DFT results

Within r²SCAN, IrSi₂ in P4/mmm, no. 123 is found to have an E_form of -0.15 eV atom⁻¹.
Within an independent-particle absorption spectrum (r²SCAN, shifted to HSE06's gap), CdP₂O₆ (cadmium metaphosphate) in I-4, no. 82 (gap: HSE06, wavelength: 589, thickness: 500) is found to have a V-number of 68.5.
Within r²SCAN, NdCoC2 in Amm2 is found to have an E_form of -0.29 eV atom⁻¹.
As measured, NiK2As2 (Cmcm) has a volume of 26.32 Å³/atom (diffraction). NiK₂As₂ in Cmcm, no. 63 was studied in r²SCAN+rVV10, where its volume equals 25.7 A^3/atom.
LAU-framework SiGeO₄ with 2 –CF₂– linkages was studied in PBE perturbation theory, where its index of refraction equals 1.508.
Within r²SCAN+rVV10, the (10-1) surface of TaReO6 in Cm (remark: perhaps lowered by a distortion) is found to have a specific surface energy of 1.01 J m⁻².
Within r²SCAN+rVV10, ThPbF₆ in P2₁/m, no. 11 is found to have a net magnetization of 0.00 Bohr magnetons per atom.
Within r²SCAN+rVV10, Cs2Cu4O3 in C2/m is found to have a density of 4.78 g/cm^3, a decomposition energy ΔEd (compound minus competing phases) of 35 meV atom⁻¹ and a cohesive energy per atom of 3.84 eV atom⁻¹.
PbSc₃C in Pm-3m, no. 221 was studied in r²SCAN, where its volume equals 18.8 A^3/atom.
NaInO2 in I41/amd was studied in r²SCAN, where its ion-clamped dielectric constant (r²SCAN) equals 4.00.
Ga₃Rh in Cmcm, no. 63 was studied in r²SCAN, where its density equals 8.31 g/cm^3, its decomposition energy ΔEd (compound minus competing phases) equals 0 meV atom⁻¹, its cohesive energy per atom equals 3.94 eV atom⁻¹ and its density of states at the Fermi energy equals 0.30 per eV per atom.
Al₄₆In₂N₄₈:C at a strain of +2% was studied in VASP (PBEsol, Makov-Payne), where its energy depth of the (+/−) defect level equals 0.697 eV and its effective Hubbard U of the defect equals 0.360 eV.
Within r²SCAN+rVV10, the (041) surface of HgPd₂Ac₂ in Cmmm, no. 65 is found to have a vacuum work function of 2.99 eV.
Within r²SCAN+rVV10, LaPtP in P63/mmc is found to have a density of 9.63 g/cm^3, a decomposition energy ΔEd (compound minus competing phases) of -112 meV atom⁻¹, a cohesive energy per atom of 6.18 eV atom⁻¹ and a density of states at the Fermi energy of 0.29 per eV per atom.
Within r²SCAN energies of spin-polarised determinants, NV⁻ in diamond with back Ge at (−0.4, +0.6, −0.5)% strain is found to have an ES − ET of 0.21 eV.
Within r²SCAN, Rh₃Te in I4/mmm, no. 139 is found to have a density of 9.40 g/cm^3, a cohesive energy per atom of 4.79 eV atom⁻¹ and a density of states at the Fermi energy of 0.93 per eV per atom.
The (10-11) surface of NpB₂ (neptunium diboride) in P6/mmm, no. 191 was studied in GGA-PBE, where its vacuum work function equals 2.89 eV.
AlCs₃O₃ in C2/m, no. 12 was studied in HSE, where its computed smallest direct gap equals 4.30 eV.
Within BEEF-vdW, CaLi₂O₂ in P-3m1, no. 164 is found to have a net magnetization of 0.00 Bohr magnetons per atom.
Ta₂Ce₃Si₃ in P6₃/mcm, no. 193 was studied in GGA-PBE, where its net magnetization equals 0.12 Bohr magnetons per atom.
Within r²SCAN+rVV10, the (001) surface of TiS₂Cl₂ in C2/m, no. 12 is found to have a depth of the valence band maximum below the vacuum level in semilocal DFT of 6.24 eV and an electron affinity χ from a semilocal functional of 5.20 eV.
Within r²SCAN, NaAgSc2O4 in P63/mmc is found to have a density of 4.66 g/cm^3, a decomposition energy ΔEd (compound minus competing phases) of 1 meV atom⁻¹ and a cohesive energy per atom of 5.73 eV atom⁻¹.
Within r²SCAN, A-type yttria in P-3m1, no. 164 is found to have a net magnetization of 0.00 Bohr magnetons per atom.
Within r²SCAN, Sr₃GeO₅ in P4/ncc, no. 130 is found to have a volume of 15.4 A^3/atom.